With DFT-PBEsol, we obtain for barium lanthanum niobium oxide (Ba2LaNbO6) (C2/m, No. 12) (under +4.5% shear between [010] and [100]) (remark: doubtful) an average electron effective mass of 0.80 mₑ.

With BEEF-vdW, we obtain for the Fe-Ga-Cd compound Fe6GaCd (P4/mmm, No. 123) a near-Fermi-level density of states (DOS, window half-width ≈ 0.2 eV) of 0.644 states/eV per atom, a spin polarization near E_F of -66.51 % and a maximum local spin moment of 2.601 Bohr magnetons.

With HSE06+D3(BJ), we obtain for C18H16S2 (P21/c, No. 14) (at 3 GPa) (remark: doubtful: the cell isn't fully relaxed) a theoretical electronic band gap of 3.2 eV.

Calculations on potassium lanthanum titanium oxide (KLaTi2O6) (Fm-3m, No. 225) with LDA+U yield an average volume per atom of 12 A^3/atom.

With DFT-PBEsol, we obtain for Te2SeSO8 (Cm, No. 8) (uniaxially strained by -0.8% along [100]) an energy relative to the unstrained structure of 0.391 meV per atom and a stress along the uniaxial loading direction (positive for tension) of -0.630 GPa.

Calculations on Ba3GeO (Pm-3m, No. 221) with DFT (r2SCAN) yield a ρ_calc of 5.356 g/cm³, an average nearest-neighbour interatomic distance of 2.910 Å, a lattice parameter a of 5.374 Å and an average Ba-site bond length (2 nearest neighbors) of 2.687 Å.

With DFT-PBEsol, we obtain for Mg2NiLi (Fm-3m) a heat of formation of -0.1 eV per atom.

With rVV10, we obtain for osmium hexafluoride (OsF6) (R-3, No. 148) an average volume per atom of 14 A^3/atom. In experiments on OsF6 (Pnma), the volume is 14.16 Å³/atom (diffraction).

With hybrid DFT (HSE06), we obtain for InAl3P3As (P3m1, No. 156) a θ_D^el of 424.4 K.

Calculations on cubic SrTiO3 (Pm-3m) with LAK yield an onset energy of strong light absorption (abs. coeff. 10/μm) of 3.213 eV, a reflectivity R(λ = 589 nm) of 17.89 %, a real refractive index (589 nm) of 2.466, a k at 589 nm of 0.000, a real refractive index (193 nm) of 1.636 and a k at 193 nm of 0.769. In the lab, it shows a refractive index of 2.41 (visible light).

With DFT (r2SCAN), we obtain for palladium(II,IV) fluoride (PdF3) (R-3c, No. 167) a lattice parameter a of 5.043 Å, a ρ_calc of 5.196 g/cm³, an average nearest-neighbour interatomic distance of 2.009 Å, a shortest Pd–X distance (X in the first shell) of 2.009 Å and a longest center-to-vertex distance in the Pd coordination polyhedron of 2.009 Å. Experiment gives it a = 5.009, c = 14.118 Å (PdF3 type).

With PET-OMAD-S (machine-learned potential), we obtain for gallium aluminum sulfide (Ga7AlS8) (P3m1, No. 156) (remark: doubtful: it includes the strain energy of another functional's geometry) a heat of formation of -0.7 eV per atom.

Calculations on cadmium tin telluride (Cd4SnTe5) (R-3m, No. 166) with SevenNet-l3i5 (machine-learned potential) yield a heat of formation of -0.3 eV per atom.

Calculations on lutetium zirconium titanium germanide (LuZr4TiGe4) (P4/m, No. 83) with optB86b-vdW (remark: doubtful: it includes the strain energy of another functional's geometry) yield a heat of formation of -0.8 eV per atom.

Calculations on ζ′-Au5Sn (biaxially strained by +3% in the (0001) plane, cell otherwise fixed) with DFT (r2SCAN) yield a mean in-plane stress (negative in compression) of 6.649 GPa.

Calculations on Mn3CoPtNi (P4mm) with DFT (r2SCAN) yield a net spin moment of 2.3 μB per atom.

Calculations on Ti2Nb2WRu3 (I4mm) with DFT-PBEsol yield an average volume per atom of 15 A^3/atom.

With DFT-PBEsol, we obtain for the Mn-Co-Mg compound Mn2CoMg (F-43m, No. 216) (remark: doubtful) a heat of formation of 0.2 eV per atom.

With DFT-PBEsol, we obtain for cobalt platinum nickel silicide (CoPtNi2Si4) (I4mm, No. 107) (-1.2% isotropic strain within the (001) plane) a near-Fermi-level density of states (DOS, window half-width ≈ 0.2 eV) of 0.338 states/eV per atom, an energy relative to the unstrained structure of 3.292 meV per atom and a mean in-plane stress (negative in compression) of -3.799 GPa.

With DFT (LDA), we obtain for InAlW2O8 (P-3m1) (remark: doubtful: it includes the strain energy of another functional's geometry) a heat of formation of -2.4 eV per atom.

With r²SCAN+D3(BJ), we obtain for C6H2Br2N2O (P212121, No. 19) (at 1 GPa) (remark: doubtful: two programs disagree under rVV10) a direction-averaged hole mass m_h (harmonic mean) of 5.366 mₑ.

Calculations on Na2H4InO4Br (P4/nmm, No. 129) (at the lattice parameters of Na2H4InO4Cl) with hybrid DFT (HSE06) (remark: doubtful: two programs disagree under PBEsol) yield a direction-averaged hole mass m_h (harmonic mean) of 1.534 mₑ.

Calculations on the Hf-Pd-Ru-Ga compound HfPdRuGa (F-43m, No. 216) (at the lattice parameters of HfPdNiGa) with PBEsol+SOC yield a near-Fermi-level density of states (DOS, window half-width ≈ 0.2 eV) of 0.639 states/eV per atom.

Calculations on lithium calcium ruthenium oxide (LiCa2RuO6) (I4/m, No. 87) (uniaxially strained by +1.6% along [110]) with DFT-PBEsol yield a net spin moment of 0.1 μB per atom.